We ran GW (G₀W₀@PBE) on cubic CsPbBr3 (space group Pm-3m) (ε_biax = +1.5% in the (001) plane, all other strains zero) and found that its calculated bandgap energy is 2.32 eV.
When δ-GaSe is calculated with r2SCAN+D3(BJ), the cell volume per atom is 24.5 Å^3/atom. Experimentally, GaSe (P63mc) has a volume of 24.41 Å³/atom (diffraction).